Within PET-MAD-S 1.6 (machine-learned potential), B32 NaTl (+1% (110) biaxial strain) is found to have a volume per atom of 27 Å³/atom. Measurements on unstrained NaTl (Fd-3m) find a volume of 25.97 Å³/atom (diffraction). Within TPSS, Tl3AsSe3 [R3m] is found to have a volume per atom of 30 Å³/atom. In the lab, it shows a volume of 28.50 Å³/atom (diffraction). Sr2TiCrO6 [P4/mmm] was studied in MACE-MPA-0 (machine-learned potential), where its volume per atom equals 12 Å³/atom. Within r2SCAN+rVV10, Mo4SSeTe6 [P3m1] (+0.8% (0001) biaxial strain) is found to have a volume per atom of 24 Å³/atom. SnO2 [Fd-3m] was studied in rigid-ion Morse (force field), where its volume per atom equals 29 Å³/atom. Experimentally, SnO2 (P42/mnm) has a volume of 11.97 Å³/atom (diffraction). hexagonal Sb2Te [P-3m1] was studied in LDA, where its volume per atom equals 30 Å³/atom. Within r2SCAN, Sn3Ge5 [Pm] (at 0.5 GPa) is found to have a volume per atom of 27 Å³/atom. Within PBE, Y2Mn12P7 [P-6] is found to have a volume per atom of 13 Å³/atom.